Computed values

Crystal; Symmetry; System; Method; Remark; Result; experiment
orthorhombic MoWNb2S8; Pmm2; -; PBE+D3(BJ); without LO-TO splitting; ω_max(Γ) 420 cm⁻¹; -
LaLi; Pm-3m; -; PET-OMAD-S (machine-learned potential); -; cell volume per atom 27.9 A^3/atom; -
hcp Re; P63/mmc; -; r²SCAN; doubtful; average v_F 5.302 10⁵ m/s; -
2H delafossite copper aluminum dioxide; -; under biaxial strain of -1.2% in the (0001) plane; PBE; -; relative change in the (0001) interplanar spacing 0.374 %; -
monoclinic argentic oxide (AgO); P21/c; -; LDA; doubtful; formation energy -0.33 eV/atom; formation enthalpy = -5.8 kcal/mol for Ag2O2 (298 K)
trigonal WSiC2; P3m1; -; r²SCAN; -; calculated band gap 0.00 eV; -
tetragonal NbTi3ZrN5; I4mm; under biaxial strain of +1.2% in the (001) plane; rev-vdW-DF2; -; calculated band gap 0.00 eV; -
CuInO2; R3m; at 1.5 GPa; LDA+U; -; cell volume per atom 12.8 A^3/atom; CuInO2 (R-3m) at ambient pressure: volume = 13.60 Å³/atom (diffraction)